{"formula": "alpha-cristobalite SiO2", "sg": "P41212", "xc": "DFT-PBEsol", "calculated energy band gap [eV]": 5.57, "experiment": "SiO2 (amorphous): band gap = 8.9 eV (approximate)"}
{"formula": "SnSi2CGe2", "sg": "I-4m2, No. 119", "xc": "DFT-r2SCAN", "remark": "doubtful", "density of states within about 0.2 eV of the Fermi energy [states/eV per atom]": 0.205}
{"formula": "ZrTi9Ge6", "sg": "Amm2, No. 38", "case": "at 6 GPa", "xc": "DFT-PBEsol", "volume [Å³ per atom]": 15.4}
{"formula": "barium aluminum niobate", "sg": "Fm-3m, No. 225", "xc": "DFT-PBEsol", "remark": "doubtful", "me* [m0]": 0.97}
{"formula": "HfTiSSe3", "sg": "P3m1, No. 156", "case": "at the lattice parameters of HfZrSSe3", "xc": "PBE+D3(BJ)", "polycrystalline shear modulus in the Voigt-Reuss-Hill approximation [GPa]": 20.30, "Hill-averaged Young's modulus [GPa]": 47.35, "C11 [GPa]": 93.92, "C12 [GPa]": 16.40, "C13 [GPa]": 3.97, "C33 [GPa]": 23.98}
{"formula": "α2-Ti3Ga", "case": "[11-20] axis strained uniaxially by -0.75%", "xc": "AM05", "volume [Å³ per atom]": 15.7, "experiment": "unstrained Ti3Ga (P63/mmc): volume = 16.54 Å³/atom (diffraction)"}
{"formula": "Ni2InSb", "sg": "Fm-3m, No. 225", "case": "at 4 GPa", "xc": "PET-OMat-S (machine-learned potential)", "volume [Å³ per atom]": 15.8}
{"formula": "Tl3NbS2Se2", "sg": "Fmm2, No. 42", "xc": "DFT-PBEsol", "me* [m0]": 0.71}
{"formula": "GeSiN2O", "sg": "Cm, No. 8", "case": "biaxial ε∥ = -1%, (001) plane", "xc": "GLLB-SC", "calculated energy band gap [eV]": 6.05}
{"formula": "RbLuSe2", "sg": "R-3m", "case": "+3% uniaxial strain along [0001]", "xc": "DFT-PBE", "unit-cell parameter a [Å]": 4.140, "lattice constant c [Å]": 24.65, "density [g/cc]": 5.695, "mean distance to the closest neighbouring atom [Å]": 3.014, "shortest Lu–neighbor distance in the first coordination shell [Å]": 2.854, "longest Lu–X distance (X = first-shell neighbor) [Å]": 2.854, "experiment": "unstrained RbLuSe2 (R-3m): a = 4.129, c = 23.614 Å (153 K, diffraction)"}
{"formula": "SnSiSSe3", "case": "atomically thin sheet", "xc": "DFT-r2SCAN", "unit-cell parameter a [Å]": 3.607, "b-axis lattice constant [Å]": 6.318, "mean distance to the closest neighbouring atom [Å]": 2.481, "vertical distance between the top and bottom atoms [Å]": 3.079, "shortest Sn–neighbor distance in the first coordination shell [Å]": 2.581, "longest Sn–X distance (X = first-shell neighbor) [Å]": 2.677}
{"formula": "Al2PAs", "sg": "R3m", "case": "-1.5% uniaxial strain along [1-100]", "xc": "HSE06@PBE", "calculated energy band gap [eV]": 1.88}
{"formula": "LiPd2FeO4", "sg": "C2/m, No. 12", "case": "biaxial ε∥ = +3%, (010) plane", "xc": "DFT-PBE", "magnetization M [μB per atom]": 0.29}
{"formula": "wurtzite zinc monosulfide", "sg": "P63mc, No. 186", "case": "+2% biaxial strain in (0001), no Poisson relaxation", "xc": "PBE0@PBE", "calculated minimum direct energy gap [eV]": 3.943, "experiment": "unstrained ZnS (2H, P63mc): band gap = 3.91 eV (2 K, gap at Gamma)"}
{"formula": "SrCaIr3O8", "sg": "R3m, No. 160", "xc": "DFT-r2SCAN", "remark": "doubtful: it includes the strain energy of another functional's geometry", "formation energy from the elements [eV per atom]": -1.60}
{"formula": "TiMo2CN2", "sg": "P-3m1", "xc": "DFT-PBEsol", "density [g/cc]": 7.925, "mean distance to the closest neighbouring atom [Å]": 2.126, "unit-cell parameter a [Å]": 3.006, "lattice constant c [Å]": 7.493, "mean bond length between the Mo site and its 6 nearest neighbours [Å]": 2.165}